Simulation summary

| compound | space group | system | theory | remark | calculated smallest direct gap [eV] | expt. |
|---|---|---|---|---|---|---|
| 6H-ZnS | - | -4.5% strain applied along the [0001] axis | LDA | - | 2.084 | unstrained ZnS (6H, P63mc): band gap = 3.84 eV |
| InGaAl4Sb6 | P3m1 | +0.8% biaxial strain in the (0001) plane | r2SCAN+D3(BJ) | - | 0.439 | - |
| Ru₄Ge₃Si | R3 | -2.25% equibiaxial strain in (0001) | GW (G₀W₀@PBE) | doubtful | 0.354 | - |
| BaSrHf₂O₆ | Pmm2 | - | PBE0+D3(BJ)-ATM | - | 6.034 | - |
| La₄S₅O | Cm | (001) in-plane biaxial strain of -3.6%, no out-of-plane cell relaxation | HSE06@PBE | - | 3.583 | - |
| BiSbSe₂Te | - | ultrathin sheet | HSE06@PBE | - | 1.723 | - |
| SrLaGaO₄ | I4mm | +1% strain applied along the [110] axis | PBE0@PBE | - | 6.189 | - |
| Nb₂O₅ | I4/mmm | - | PBE0@PBE | - | 3.580 | Nb2O5 (orthorhombic T-phase, Pbam): band gap = 3.42 eV (powder, UV-vis spectroscopy) |
| BaSrTi₂O₆ | Amm2 | - | HSE06 | - | 3.798 | BaSrTi2O6 (alloy, Pm-3m): smallest direct gap = 3.96 eV (film, optical transmittance) |
| InGa₃Al₂As₆ | Cm | - | r2SCAN | - | 0.990 | - |
| smithsonite (ZnCO₃) | - | at 15 GPa | HSE06@PBE | - | 7.035 | - |
| GeSi₃ | Pmn2₁ | - | GFN1-xTB (tight binding) | - | 0.419 | - |